Simulation summary

Compound; Symmetry; System; Theory; Remark; Result; expt.
wurtzite BN; -; (11-20)-oriented surface, 7.7 Å film; HSE06@PBE; -; theoretical E_g (direct) 5.728 eV; BN (hexagonal (h-BN), P63/mmc): smallest direct gap = 6.45 eV (film, doped, 300 K, photocurrent excitation spectroscopy)
rock-salt ZrC; Fm-3m; Ta substituting for Zr, 1 in 16; PET-MAD-S 1.6 (machine-learned potential); -; substitutional energy 0.36 eV; -
MgZnO2; R3m; -; HSE03; -; "theoretical largest energy gap near the Fermi level 3.015 eV; theoretical highest occupied to lowest unoccupied eigenvalue gap 3.015 eV"; MgZnO2 (alloy, P63mc): band gap = 4.5 eV (film)
CoFe; P-6m2; (11-20) surface, 5.0 Å film; r²SCAN; -; theoretical E_gap 0.00 eV; bulk CoFe (phase not stated): band gap = 0 eV (metallic, no gap)
Cd3SSeTe; Imm2, no. 44; (100)-oriented surface, 8.9 Å film; GGA-PBE; -; EA 4.28 eV; -
CdNa2Si; F-43m, no. 216; (110)-oriented surface, 12.3 Å film; r²SCAN; doubtful; workfunction 1.99 eV; -
LaC2; Fmmm, no. 69; -; GGA-PBEsol; -; "electronic density of states near the Fermi level (within about 0.4 eV) 0.337 states/eV per atom; isotropic shear modulus μ (Hill approximation) 36.15 GPa; modulus of elasticity (Hill average) 96.98 GPa; Voigt-Reuss-Hill Poisson ratio ν_VRH 0.341; polycrystalline longitudinal elastic wave velocity v_l 5.237 km/s; isotropic aggregate V_S 2.570 km/s"; -
ferroelectric orthorhombic HfO2; -; (100)-oriented surface, 5.2 Å film; r²SCAN; doubtful: the cells may differ in a second way, such as a distortion that only some of them made, so their differences needn't come from the stated change; surface energy 1.47 J/m^2; -
ZnNiS4; P21/c, no. 14; -; WC; -; electronic density of states near the Fermi level (within about 0.4 eV) 0.480 states/eV per atom; -
ZnGeHf2O6; R3, no. 146; -; GGA-PBEsol; -; formation energy -2.58 eV/atom; -
AlGaN2; R-3m, no. 166; -; MACE-MPA-0 (machine-learned potential); -; average volume per atom 9.1 A^3/atom; -
Cd2SSe; P3m1, no. 156; -; HSE06@PBE; -; theoretical E_g (direct) 1.498 eV; -
Ti4C3N; R-3m, no. 166; (11-20)-oriented surface, 6.0 Å film; r²SCAN; -; workfunction 3.48 eV; -
IrMnGe2; P6/mmm, no. 191; -; DFT-LDA; -; net magnetization 0.42 Bohr magnetons per atom; -
rhombohedral Bi; R-3m, no. 166; (0001)-oriented surface, 3.9 Å film; GGA-PBE; doubtful: it includes the strain energy of another functional's geometry; surface energy 0.14 J/m^2; Bi (phase not stated): mean surface energy = 0.55 J/m² (523 K, approximate value)
corundum-type Ti2O3; -; (0001)-oriented surface, 6.9 Å film; GGA-PBEsol; -; "mean nearest-neighbour distance 1.914 Å; slab thickness between the outermost nuclei 5.540 Å; minimum nearest-neighbour distance 1.822 Å"; -
wurtzite GaN; P63mc, no. 186; neutral point defect v_Ga, 36-atom cell; GGA-PBE; -; "theoretical largest energy gap near the Fermi level 1.107 eV; theoretical highest occupied to lowest unoccupied eigenvalue gap 0.163 eV"; undoped GaN (P63mc): band gap = 3.42 eV (direct)
wurtzite CdTe; P63mc, no. 186; (10-10)-oriented surface, 3.9 Å film; GGA-PBE; -; ionization energy 5.22 eV; CdTe (F-43m): ionisation energy = 5.7 eV
Pd2TeS3; -; nanosheet; HSE; doubtful: the step to a band edge, which was taken from another method's bands, may not hold here; ionization energy 5.79 eV; -
hexagonal close-packed Ti; -; (11-20)-oriented surface, 7.3 Å film; GGA-PBE; -; workfunction 3.20 eV; Ti (P63/mmc): work function = 4.33 eV (approximate)
Ga2In2PSb3; Cm, no. 8; -; GGA-PBE; -; theoretical E_gap 0.00 eV; -
AlBN2; R3m, no. 160; (11-20)-oriented surface, 7.1 Å film; GGA-PBEsol; -; surface energy 1.45 J/m^2; -
In2AlN3; Cmc21; neutral Al vacancy, 24-atom cell; AM05; doubtful: the moment doesn't fit the electron count, so bands are partly filled on this k-mesh; "net spin magnetization integrated over the cell 2.648 μB; maximum local spin moment 0.453 μB"; -
BC8 Si; -; -; PET-OMAD-S (machine-learned potential); -; average volume per atom 18.0 A^3/atom; volume = 18.26 Å³/atom (diffraction)
CaCl2-type SiO2; -; neutral point defect O_i, under +0.8% of biaxial strain in the (100) plane, 24-atom cell, O-rich; GGA-PBE; doubtful: it includes the strain energy of another functional's geometry; formation energy E_f 5.69 eV; -
Hf2CN; R-3m; O substituting for C, 1 in 7; GGA-PBEsol; -; electronic density of states near the Fermi level (within about 0.4 eV) 0.221 states/eV per atom; -
chalcopyrite AgGaS2; I-42d; (110) surface, 6.0 Å film; GGA-PBEsol; -; surface energy 0.45 J/m^2; -
Rh2P; Fm-3m, no. 225; (111)-oriented surface, 19.0 Å film; GGA-PBE; -; workfunction 4.64 eV; -
TiZrSi2; Pmc21, no. 26; neutral point defect Ti_Zr, 32-atom cell, from the pure elements; GGA-PBEsol; -; formation energy E_f 0.33 eV; -
Ru2LaSi2; I4/mmm, no. 139; (100)-oriented surface, 6.3 Å film; r²SCAN; doubtful: it includes the strain energy of another functional's geometry; surface energy 2.12 J/m^2; -
Zr2CN; R-3m, no. 166; -; DFT-LDA; -; "electronic density of states near the Fermi level (within about 0.2 eV) 0.261 states/eV per atom; mean Fermi speed 7.962 10⁵ m/s"; -
TiMoAl6; C2/m; -; GGA-PBE; -; formation energy -0.36 eV/atom; -